crystal & symmetry & theory & result & expt. \\
\hline
RhSb & Pnma & DFT (r2SCAN) & computed band-gap energy 0.00 eV & - \\
AgGa2Te3I & Cm & r2SCAN+rVV10 & formation energy -0.36 eV per atom & - \\
Sr2BiI & R-3m & r2SCAN+rVV10 & volumetric mass density 5.27 g/cm³; decomposition energy (negative if stable) 14 meV/atom; energy of cohesion 3.44 eV per atom & - \\
Mg$_{2}$PN$_{3}$ & Cmc2$_{1}$ & DD-r2SCANH & computed band-gap energy 6.16 eV & band gap 5.0 eV (powder, diffuse reflectance) \\
Sr$_{2}$SbBr & R-3m & r2SCAN+rVV10 & cell volume per atom 36.1 Å³/atom & - \\
Ga$_{2}$CuTe$_{3}$I & Cm & hybrid DFT (HSE06) & computed direct band gap 1.37 eV & - \\
BiSr$_{2}$Cl & R-3m & hybrid DFT (HSE06) & computed direct band gap 1.15 eV & - \\
Cs2TiCl6 & Fm-3m & r2SCAN+rVV10 & modulus of elasticity in shear 8 GPa; E 21 GPa & - \\
Ca$_{2}$SbBr & R-3m & r2SCAN+rVV10 & magnetic moment per atom 0.00 μ_B/atom & - \\
Ga$_{2}$BeS$_{4}$ & I-42m & DFT (r2SCAN) & formation energy -0.95 eV per atom & - \\
Cs2ZrCl6 & Fm-3m & hybrid DFT (HSE06) & computed direct band gap 4.97 eV & Cs2ZrCl6 (Fm-3m): optical gap 4.77 eV (nanostructure, UV-visible absorption onset) \\
Ca2BiBr & R-3m & r2SCAN+rVV10 & cell volume per atom 32.2 Å³/atom & - \\